Calculated properties

MACE-MPA-0 (machine-learned potential) predicts that Si6C5Ge (P31m) has a formation energy per atom of 0.03 eV/atom.
rSCAN predicts that ordered Ta0.5Nb0.5Te4 (P422) (remark: doubtful: it includes the strain energy of another functional's geometry) has a formation energy per atom of -0.33 eV/atom.
PET-OMat-S (machine-learned potential) gives ordered PbS0.2Se0.8 (R-3m) a formation energy per atom of -0.56 eV/atom.
SevenNet-0+D3(BJ) (machine-learned potential) gives LaTaO4 (P2/c) a formation energy per atom of -3.35 eV/atom.
DFT-LDA predicts that ScCu2AlO4 (C2/m) has a formation energy per atom of -2.44 eV/atom.
PET-OMAD-S+D3(BJ) (machine-learned potential) gives In3Ga2AlAs6 (P-4m2) a formation energy per atom of -0.20 eV/atom.
SevenNet-0 (machine-learned potential) predicts that MgMn3S4 (P-4m2) has a formation energy per atom of -0.76 eV/atom.
DFT-LDA predicts that HfTi3Si4 (Pmmm) has a formation energy per atom of -0.58 eV/atom.
rev-vdW-DF2 gives Sn3SSe5 (P3m1) a formation energy per atom of -0.36 eV/atom.
MACE-MPA-0 (machine-learned potential) gives La2O3 (P6/mmm) (initial structure: P-62m) a formation energy per atom of -3.36 eV/atom. Experimentally, La2O3 (P-3m1) has a formation enthalpy of -1794.1 kJ/mol (298 K).
rVV10 predicts that NbW2MoTe8 (P-6m2) has a formation energy per atom of -0.12 eV/atom.
DFT (PBE) predicts that LuLaIr6B4 (P6/mmm) has a formation energy per atom of -0.65 eV/atom.
DFT (PBE) gives In3Ga2AlN6 (Cm) a formation energy per atom of -0.26 eV/atom.
DFT (PBEsol) predicts that ordered K0.5NaLi0.5O (I4mm) has a formation energy per atom of -1.29 eV/atom.
PET-OMat-S (machine-learned potential) gives Ge7Se6Te (C2/m) a formation energy per atom of -0.18 eV/atom.
DFT (PBE) predicts that anticotunnite Cs2Se (initial structure: P21/c) (remark: doubtful: it includes the strain energy of another functional's geometry) has a formation energy per atom of -1.05 eV/atom.
PBE+rVV10L predicts that α-quartz SiO2 (P3221) (remark: doubtful: it includes the strain energy of another functional's geometry) has a formation energy per atom of -2.84 eV/atom. Experimentally, it has a formation enthalpy of -910.7 kJ/mol (c II, 298.15 K, crystalline form stable below 848 K).
rSCAN gives rutile TiO2 (P42/mnm) a formation energy per atom of -3.38 eV/atom. Experimentally, TiO2 (P42/mnm) has a formation enthalpy of -943.9 kJ/mol (298 K, CODATA review of thermochemical data).
PBE+U predicts that AgCdFeF6 (P321) has a formation energy per atom of -2.28 eV/atom.
optB86b-vdW predicts that HfTi2MoSi4 (Pmmm) (remark: doubtful: it includes the strain energy of another functional's geometry) has a formation energy per atom of -0.39 eV/atom.
PBE+D3 gives ordered InGa0.5Al0.5O3 (P-6m2) (remark: doubtful: it includes the strain energy of another functional's geometry) a formation energy per atom of -2.01 eV/atom.
MACE-MPA-0 (machine-learned potential) predicts that ordered Ba0.5Ca0.5ZrO3 (Cmmm) has a formation energy per atom of -3.32 eV/atom.
AM05 predicts that SrTiN2 (P4/nmm) has a formation energy per atom of -1.66 eV/atom.
PBE+U gives Ag3NiB3O7 (P-1) a formation energy per atom of -1.78 eV/atom.